At the DFT (PBE) level, HfSi4C5 (I-4) shows an effective mass of electrons of 1.42 m0.

At the DFT (r2SCAN) level, MgLiBi (P4/nmm) shows an atomic volume of 23.1 Å³/atom.

At the PET-OMat-S (machine-learned potential) level, Ni2OSe (R-3m) shows a bulk modulus B_0 of 97 GPa.

According to DFT (r2SCAN), CsCl-type IrTi (remark: doubtful) has a Fermi velocity averaged over the Fermi surface of 2.907 10⁵ m/s.

According to revPBE, manganese aluminum carbide (Mn3AlC) (Pm-3m) has a net magnetic moment μ of 0.79 μ_B/atom. In the lab, Mn3AlC (Pm-3m) shows a net moment of 0.72 μB/atom (extrapolated to 0 K, from the saturation magnetisation, on an induction-melted alloy).

At the LDA (VWN) level, Ti2NbN3 (P-3m1) (-1.5% uniaxial strain along [0001]) shows a density of electronic states g(E) within roughly 0.2 eV on either side of the Fermi level of 0.446 states/eV per atom.

According to PBE+D3, MgGeN2 (P3m1) (remark: doubtful: it includes the strain energy of another functional's geometry) has a formation enthalpy of -0.57 eV per atom.

According to PBEsol0, zinc chromium oxide (ZnCr2O4) (I41/amd) has a calculated lowest direct band-gap energy E_dir of 4.963 eV and a largest local spin magnetic moment μ_spin of 2.436 μ_B.

According to LDA+SOC, a sheet of TaMoSeTe3 has a density of electronic states g(E) within roughly 0.2 eV on either side of the Fermi level of 0.725 states/eV per atom.

According to PET-MAD-S 1.6 (machine-learned potential), Li2Si2O5 (Ccc2) (+2% biaxial strain in the (001) plane) has an E(ε) − E(0) of 4.993 meV/atom and a mean biaxial stress (tension positive) of 3.482 GPa.

At the DFT (r2SCAN) level, magnesium aluminum lead oxide (MgAl2PbO6) (P4/mmm) (at 1.5 GPa) shows a density of electronic states g(E) within roughly 0.2 eV on either side of the Fermi level of 0.625 states/eV per atom.

According to revPBE, PdNi3Ge2Si2 (Pm) has an atomic volume of 14.0 Å³/atom.

According to DFT (PBE), intermetallic MoFe2Al (I4/mmm) (-3% biaxial strain in the (001) plane) has an atomic volume of 12.3 Å³/atom.

According to DFT (PBEsol), Na2Ge2Se5 (Cmcm) (-0.8% uniaxial strain along [010]) has an E(ε) − E(0) of 0.132 meV/atom and a uniaxial normal stress (compression negative) of -0.110 GPa.

At the DFT-LDA level, a sheet of GaTe shows a calculated band gap E_g of 1.41 eV.

At the DFT (PBEsol) level, wadsleyite (Mg2SiO4) (Imma) (+0.5% uniaxial strain along [001]) shows an E(ε) − E(0) of 0.125 meV/atom and a uniaxial normal stress (compression negative) of 1.053 GPa.

At the DFT (PBEsol) level, bismuth scandium indium nitride (BiSc6InN8) (C2/m) shows an atomic volume of 12.0 Å³/atom.

According to DFT (PBE), FeTeSe (Pmn21) (+2% biaxial strain in the (001) plane, other dimensions held) has a mean biaxial stress (tension positive) of 4.842 GPa.

At the DFT-LDA level, B1 InN shows an atomic volume of 12.1 Å³/atom. In the lab, InN (P63mc) shows a volume of 15.39 Å³/atom (diffraction).

According to DFT (r2SCAN), an atomically thin sheet of ordered ZrS1.5Se0.5 (+0.8% biaxial strain in its plane) (remark: doubtful) has a harmonic average of the effective mass of holes over crystal directions of 1.303 m0.

According to HSEsol, lead hafnium titanium oxide (Pb3HfTi2O9) (P4mm) has a calculated band gap E_g of 2.75 eV.

At the DFT (PBE) level, GeSi4C4Sn (Imm2) shows an atomic volume of 13.1 Å³/atom.

At the DFT (PBE) level, PbVCSn (P3m1) (on the lattice of PbSiCSn) (remark: doubtful) shows an average distance from the V site to its first coordination shell of 1.847 angstrom.

According to PET-MAD-S 1.6 (machine-learned potential), Ti2C (Fd-3m) (+1.6% biaxial strain in the (110) plane) has an atomic volume of 13.6 Å³/atom.

According to rev-vdW-DF2, Mo3ReS8 (Imm2) (+1.5% uniaxial strain along [100]) (remark: doubtful) has a density of electronic states g(E) within roughly 0.4 eV on either side of the Fermi level of 0.262 states/eV per atom.

At the DFT (PBEsol) level, ordered K0.5Li0.5TaO3 (Cmmm) shows an effective mass of electrons of 0.39 m0.

At the DFT-LDA level, ScTaO4 (Cmc21) shows a calculated lowest direct band-gap energy E_dir of 3.356 eV.

According to DFT (PBE), PbAs2S4 (Pnma) (at 6 GPa) has an atomic volume of 20.2 Å³/atom. As measured, PbAs2S4 (Pnma) at ambient pressure has a volume of 23.16 Å³/atom (diffraction).

According to DFT (PBE), ordered In0.8Al0.2P (Imm2) (at 4 GPa) has a harmonic average of the effective mass of holes over crystal directions of 0.207 m0.

At the DFT (PBE) level, intermetallic SmAgGa3 (I-4m2) (on the lattice of SmCuGa3) shows an average distance from each atom to its closest neighbor of 2.638 angstrom and an average nearest-neighbor distance at the 4-coordinate Ag site of 2.578 angstrom.

At the SevenNet-l3i5+D3(BJ) (machine-learned potential) level, titanium oxide (TiO2) (P42/nmc) shows an atomic volume of 9.9 Å³/atom. In the lab, TiO2 (P42/mnm) shows a volume of 10.39 Å³/atom (300 K, diffraction).

At the DFT (PBE) level, YSi2TaO8 (I-4m2) shows an atomic volume of 11.3 Å³/atom.